{"formula": "ilmenite SnTiO3", "xc": "DFT (r2SCAN)", "calculated smallest direct gap [eV]": 1.873}
{"formula": "tetragonal InGaAl2Sb4", "sg": "P-4m2", "xc": "vdW-DF3-opt2", "volume [Å³/atom]": 30.8}
{"formula": "rhombohedral CuInSn", "sg": "R-3m", "xc": "WC", "density of states within about 0.2 eV of the Fermi level [states/eV per atom]": 0.387}
{"formula": "wurtzite AlN", "case": "-2.4% (10-10) biaxial strain", "xc": "PBEsol+D3(BJ)", "volume [Å³/atom]": 10.0, "measured": "unstrained AlN (P63mc): volume 10.43 Å³/atom (diffraction)"}
{"formula": "monoclinic ScClI2", "sg": "Cm", "xc": "HSE06+D3(BJ)", "volume [Å³/atom]": 39.1}
{"formula": "tetragonal TaRh2Al", "sg": "P4/mmm", "xc": "rSCAN", "density of states within about 0.4 eV of the Fermi level [states/eV per atom]": 0.489}
{"formula": "tetragonal Ag2CdGeS4", "sg": "I-42m", "case": "[100] axis strained uniaxially by +1%", "xc": "PET-OMat-S (machine-learned potential)", "lowest optical phonon at the zone centre (negative if imaginary) [cm⁻¹]": 37.29}
{"formula": "cubic ScZn3", "sg": "Pm-3m", "xc": "hybrid DFT (HSE06)", "calculated band gap [eV]": 0.00}
{"formula": "tetragonal BaSr3Ni4Si4", "sg": "I4mm", "case": "4 GPa", "xc": "DFT (r2SCAN)", "lowest optical phonon at the zone centre (negative if imaginary) [cm⁻¹]": 86.48}
{"formula": "MgSe", "sg": "P42/mnm", "xc": "DFT (r2SCAN)", "lowest optical phonon at the zone centre (negative if imaginary) [cm⁻¹]": 27.15, "mean electronic relative permittivity": 4.070, "long-wavelength refractive index (mean over directions)": 2.018, "birefringence (extraordinary less ordinary index)": -0.003, "measured": "MgSe (phase not stated): refractive index 2.44 (at 589 nm); MgSe (rock-salt, Fm-3m): electronic permittivity 5.95"}
{"formula": "trigonal NaInS2", "sg": "P-3m1", "xc": "hybrid DFT (HSE06)", "remark": "doubtful: it includes the strain energy of another functional's geometry", "energy of formation [eV/atom]": -0.96}
{"formula": "2H-SnS2", "sg": "P-3m1", "xc": "rev-vdW-DF2", "volume [Å³/atom]": 23.0}
{"formula": "hexagonal Hf2ZrAl6", "sg": "P6/mmm", "xc": "DFT-PBEsol", "density of states within about 0.2 eV of the Fermi level [states/eV per atom]": 0.462, "shear modulus (Hill average) [GPa]": 72.48, "Young's modulus (Hill average) [GPa]": 179.8, "elastic constant C11 [GPa]": 201.1, "elastic constant C12 [GPa]": 71.92, "elastic constant C13 [GPa]": 73.39}
{"formula": "rhombohedral Ga7P6Sb", "sg": "R3m", "xc": "HISS", "calculated band gap [eV]": 0.83}
{"formula": "CuZn3", "sg": "I4/mmm", "xc": "DFT-PBEsol", "resistivity times mean free path, ρλ (in the basal plane) [10⁻¹⁶ Ω m²]": 8.477, "resistivity times mean free path, ρλ (along c) [10⁻¹⁶ Ω m²]": 8.728}
{"formula": "Mn2RuGa3", "sg": "P4/mmm", "xc": "DFT (r2SCAN)", "net moment [μB/atom]": 1.18}
{"formula": "tetragonal Zr5TiSi4", "sg": "P4/m", "xc": "DFT-PBEsol", "volume [Å³/atom]": 17.7}
{"formula": "rhombohedral MgCd3S4", "sg": "R3m", "case": "-4.5% (10-10) biaxial strain", "xc": "PET-OMAD-S (machine-learned potential)", "lowest optical phonon at the zone centre (negative if imaginary) [cm⁻¹]": 28.36}
{"formula": "ZnGa2STe2Se", "sg": "P1", "xc": "DFT (r2SCAN)", "volume [Å³/atom]": 26.8}
{"formula": "hexagonal Sc2GeN", "sg": "P63/mmc", "xc": "MS-PBEl", "energy of formation [eV/atom]": -1.30}
{"formula": "rhombohedral KRb2Cu3AsP", "sg": "R3m", "xc": "PET-MAD-S 1.6 (machine-learned potential)", "bulk modulus [GPa]": 30}
{"formula": "cubic TiV3C4", "sg": "Pm-3m", "xc": "DFT-PBEsol", "density of states within about 0.4 eV of the Fermi level [states/eV per atom]": 0.488, "shear modulus (Hill average) [GPa]": 224.0, "Young's modulus (Hill average) [GPa]": 542.0, "highest zone-centre vibration of the computed cell [cm⁻¹]": 707.9, "energy of mixing from TiC and VC in the Fm-3m structure [meV/atom]": 9.497, "Poisson's ratio (Hill average)": 0.210}
{"formula": "rhombohedral Cd3Mg2SeTe4", "sg": "R3m", "xc": "DFT (r2SCAN)", "mean electron mass [m_e]": 0.16}
{"formula": "rhombohedral LuTeF", "sg": "R-3m", "xc": "hybrid DFT (HSE06)", "remark": "without LO-TO splitting", "top optical phonon [cm-1]": 423}